Computed values

monoclinic KNaZn3O4 [Cm], +2.25% isotropic strain within the (001) plane / TM / theoretical direct band gap 1.175 eV
rhombohedral Gd2C [R-3m] / vdW-DF-cx+U / net spin moment 5.14 μB/atom [lab value: saturation moment per atom = 5.2 μB (anti-CdCl2-type layered rhombohedral, single crystal, 2 K, vibrating sample magnetometry)]
rhombohedral Ba3RuS6 [R-3c] / AM05 (remark: doubtful: it includes the strain energy of another functional's geometry) / formation energy from the elements -1.25 eV/atom
rhombohedral Sc2FeCo3 [R-3m], -1.6% isotropic strain within the (0001) plane / WC / density of states within about 0.2 eV of the Fermi energy 1.134 states/eV per atom / spin polarization ratio near the Fermi energy -18.75 % / maximum atom-resolved spin moment 1.640 μ_B
Ni9GaGe2 [I4/mmm], I4/mmm order with 56% unlike pairs / DFT-PBEsol / density of states within about 0.4 eV of the Fermi energy 0.907 states/eV per atom / spin polarization ratio near the Fermi energy -5.06 % / maximum atom-resolved spin moment 0.053 μ_B / configurational energy (P4/mmm ordering taken as zero) -0.543 meV atom⁻¹
monoclinic CuSnGeO5 [C2/c] / DFT-PBEsol / theoretical energy band gap 0.35 eV
C20H17ClN2O4 [P1], at 8 GPa / GW (G₀W₀@r²SCAN) / theoretical direct band gap 4.951 eV
orthorhombic Ag7Cu [Cmmm] / DFT-HSE06 / theoretical energy band gap 0.00 eV